HgZn3S4 (mercury zinc sulfide) (space group No. 215), In-for-Hg substitution (InHg), sublattice concentration 1/4; SG4; ΔE_sub 0.34 eV
HgBi2 intermetallic (space group No. 164); r²SCAN+D4; average DOS within approximately ±0.2 eV of the Fermi level 0.273 states/eV per atom
Ti3Pt4Si4 (titanium platinum silicide) (space group No. 12), neutral Pt vacancy (VPt), 33-atom supercell, referenced to the pure elements; rMS-RPBEl (remark: doubtful: it includes the strain energy of another functional's geometry); formation energy E_f 2.22 eV
Pt4Cu2Al9 (space group P3m1); r²SCAN+D3(BJ)-ATM+SOC; average DOS within approximately ±0.4 eV of the Fermi level 0.186 states/eV per atom
Hf4NbCN4 (space group No. 160); DFT-r2SCAN; average DOS within approximately ±0.4 eV of the Fermi level 0.315 states/eV per atom
AgAl (space group P21/m); DFT-PBEsol; average volume per atom 16.6 A^3/atom [experiment: AgAl (R-3m): volume = 17.18 Å³/atom (diffraction)]
quartz-type GeO2; DFT-HSE06; calculated largest spacing between adjacent energy levels near the Fermi level 5.478 eV; calculated energy of the lowest unoccupied state relative to the highest occupied state 5.478 eV [experiment: band gap = 6.6 eV (hexagonal, quartz type)]
Cr2CoC (chromium cobalt carbide) (space group No. 62), (010) facet, 9.7 Å slab; DFT-PBEsol; γ_surf 3.56 J/m^2
AlNbCN(11-20) (space group No. 156), 4.8 Å slab; DFT-r2SCAN; average nearest-neighbor distance ⟨dNN⟩ 1.904 Å; film thickness t from the outermost nuclear positions 3.424 Å; shortest interatomic contact 1.827 Å
LaCoGeN (space group No. 129); DFT-r2SCAN; average DOS within approximately ±0.4 eV of the Fermi level 0.436 states/eV per atom
Cs2NbI6 (cesium niobium iodide) (space group No. 225); r²SCAN+rVV10 (remark: doubtful: it includes the strain energy of another functional's geometry); ΔEf -1.40 eV atom⁻¹
Cs2CdGeTe4(100) (space group No. 121), 18.0 Å slab; DFT (LDA); IP 5.30 eV
B20 CoSi (space group P213), In substituting for Co, 1 in 16; DFT-PBEsol; ΔE_sub 5.07 eV
Ti3Rh6FeCo2 (space group C2/m); GAM (remark: not the ground state; doubtful: it relaxed to a cell whose proportions differ from the given one's by over 8%); average DOS within approximately ±0.4 eV of the Fermi level 0.931 states/eV per atom; spin polarisation of the electronic states near the Fermi level -67.43 %; largest single-site spin moment (m_max) 3.297 μ_B
Nb2BGe (space group No. 194), neutral Ge vacancy (VGe), 32-atom supercell, referenced to the pure elements; DFT-r2SCAN (remark: doubtful); formation energy E_f 2.49 eV
Ac2MnO2Se2 (space group P-1), neutral O vacancy, 28-atom cell; DFT-HSE06; largest displacement of a host atom 0.103 Å
Ga6As5Sb (space group No. 8); MACE-MPA-0 (machine-learned potential); Voigt–Reuss–Hill shear modulus 22.46 GPa; polycrystalline Young's modulus (Hill) 58.19 GPa; ω_max(Γ) of the simulation cell 215.0 cm-1; ν (Hill average) 0.295; empirical-model Hv 3.392 GPa; aggregate compressional wave velocity VP 3.885 km s⁻¹
GeTe2(001) (space group No. 15), 11.5 Å slab; AM05; IP 5.20 eV
CaPS3 (space group No. 12), nanosheet, 1L; rev-vdW-DF2; energy of cleavage 0.23 J/m^2
Y3RuNi2 (space group P4/mmm); DFT-PBEsol; elastic stiffness coefficient c33 160.3 GPa; elastic stiffness coefficient c44 38.67 GPa; ν (Hill average) 0.312; aggregate compressional wave velocity VP 4.717 km s⁻¹; transverse sound velocity vt of the polycrystalline aggregate 2.466 km s⁻¹; elastic-constant Debye temperature TD 309.8 K
Cu2In2TeS3 (space group No. 5); DFT-r2SCAN; average volume per atom 23.2 A^3/atom
LaScIn intermetallic (space group No. 129); DFT-PBEsol; ΔEf -0.35 eV atom⁻¹
MnRhP (space group Pnma), (001) surface, 14.0 Å film; DFT-r2SCAN; average DOS within approximately ±0.2 eV of the Fermi level 0.397 states/eV per atom; spin polarisation of the electronic states near the Fermi level -13.60 %; largest single-site spin moment (m_max) 4.021 μ_B
FeSO4(100) (space group No. 31), 11.9 Å slab; GAM (remark: not the ground state); IP 5.13 eV
InGa2P3 (space group C2), (100) surface, 17.7 Å film; DFT-HSE06; average nearest-neighbor distance ⟨dNN⟩ 2.385 Å; film thickness t from the outermost nuclear positions 16.22 Å; shortest interatomic contact 2.309 Å
CoNi4 intermetallic (space group No. 87), (110) facet, 7.8 Å slab; DFT-r2SCAN; average nearest-neighbor distance ⟨dNN⟩ 2.378 Å; film thickness t from the outermost nuclear positions 6.784 Å; shortest interatomic contact 2.352 Å
RbSr2BiO5 (rubidium strontium bismuth oxide) (space group No. 71), (100) facet, 4.2 Å slab; HISS+SOC; calculated Eg^dir 3.727 eV
K3BiO4 (space group P-1), (110) surface, 7.6 Å film; HISS+SOC; calculated Eg^dir 3.462 eV
Li2SiF6 (space group No. 150); DFT-HSE06; calculated band gap 10.87 eV
Zr3NbTa2Au4 (space group Amm2); DFT-r2SCAN; calculated band gap 0.00 eV
1T-VSe2 (space group P-3m1), Zr substituting for V, 1 in 9; BEEF-vdW (remark: not the ground state; doubtful); average DOS within approximately ±0.4 eV of the Fermi level 0.679 states/eV per atom
Mg4Rh2PtAu (space group R-3m), neutral Pt vacancy, 32-atom cell; DFT-r2SCAN; mean radial shift ⟨Δr⟩ of the defect's first neighbours (negative if inward) -0.054 Å; largest displacement of a host atom 0.082 Å